DFT results

| compound | symmetry | case | theory | V/N [A^3/atom] | observed |
|---|---|---|---|---|---|
| LaYOsMg | F-43m | - | PBEsol | 23 | - |
| monoclinic Mo7 W1 | P2/m | -1.2% biaxial strain in the (100) plane | PET-MAD-S 1.6 (machine-learned potential) | 16 | - |
| orthorhombic Si4 Ti1 V1 | F222 | - | PET-OMAD-S (machine-learned potential) | 13 | - |
| trigonal Al1 Ga1 P2 | P-3m1 | - | PBE+D3(BJ) | 21 | - |
| hexagonal In1 P1 | P-6m2 | - | MS2 | 21 | In1 P1 (F-43m): volume = 25.03 Å³/atom (diffraction) |
| hexagonal Al3 C4 Hf2 | P6₃/mmc | - | PBEsol | 12 | - |
| monoclinic Hf5 N7 Zr2 | C2/m | +2% biaxial strain in the (010) plane | PBE | 12 | - |
| fluorite-type Al₂Cu | Fm-3m | - | rSCAN | 16 | Al2Cu (I4/mcm): volume = 14.96 Å³/atom (diffraction) |
| w-BN | P6₃mc | +1.2% biaxial strain in the (0001) plane | revPBE+D3 | 6 | unstrained BN (F-43m): volume = 5.91 Å³/atom (diffraction) |
| rhombohedral Ba1 O1 Pb1 S1 | R3m | +1% uniaxial strain along [0001] | MACE-MPA-0 (machine-learned potential) | 25 | - |
| rhombohedral Ir3 Se8 | R-3 | - | PBEsol | 19 | - |
| ice XI (H₂O) | - | - | LDA | 8 | volume = 10.72 Å³/atom (diffraction) |
| trigonal C9 Si3 Sn4 | P3m1 | - | rVV10 | 13 | - |
| rhombohedral Li8 O6 V1 | R-3 | - | MACE-MPA-0 (machine-learned potential) | 9 | - |
| CuAu-I-type Ga₂SbAs | - | at 4 GPa | PBE | 25 | - |
| xenotime YPO4 | I41/amd | - | LDA | 12 | volume = 11.90 Å³/atom (diffraction) |
| tetragonal Cd2 O4 Si1 | I-42d | - | r2SCAN | 14 | - |
| rhombohedral Al1 In1 O6 Sc2 | R3 | - | RPBE | 12 | - |
| AgAu2Sn | Pmm2 | +3.6% uniaxial strain along [010] | PET-OMat-S (machine-learned potential) | 20 | - |
| hexagonal C2 Si1 W1 | P6₃mc | -1.2% biaxial strain in the (10-10) plane | PBE | 12 | - |
| LaRh2InSb | I4mm | - | PBE | 23 | - |
| MnZnSb2O7 | C2 | -1.6% uniaxial strain along [010] | r2SCAN | 14 | - |
| trigonal Mg3 Sb2 | P-3m1 | +1% biaxial strain in the (11-20) plane | r2SCAN | 27 | unstrained Mg3 Sb2 (P-3m1): volume = 26.18 Å³/atom (diffraction) |
| PbSn2C3 | P3m1 | - | PBEsol | 17 | - |
| cubic Cl6 K2 W1 | Fm-3m | - | r2SCAN | 26 | - |
| hexagonal Co6 Ge6 Mg1 | P6/mmm | +1.2% uniaxial strain along [11-20] | PET-OMAD-S (machine-learned potential) | 13 | unstrained Co6 Ge6 Mg1 (P6/mmm): volume = 13.27 Å³/atom (diffraction) |
| tetragonal Ru2 Ti1 W1 | P4/mmm | - | MACE-MPA-0 (machine-learned potential) | 15 | - |
| BiSb3SeTe5 | Cm | -1% biaxial strain in the (001) plane | r²SCAN+D3(BJ) | 32 | - |
| cubic Ir3 Pd1 | Pm-3m | - | PBEsol | 14 | - |
| zincblende CdS | - | at 8 GPa | PET-MAD-S 1.6 (machine-learned potential) | 23 | CdS (F-43m) at ambient pressure: volume = 24.81 Å³/atom (diffraction) |
| AgInTe2 | P-4m2 | - | PBEsol+D3 | 33 | AgInTe2 (I-42d): volume = 33.02 Å³/atom (diffraction) |
| tetragonal Bi1 In1 Ni2 | P4mm | at 8 GPa | r2SCAN | 17 | - |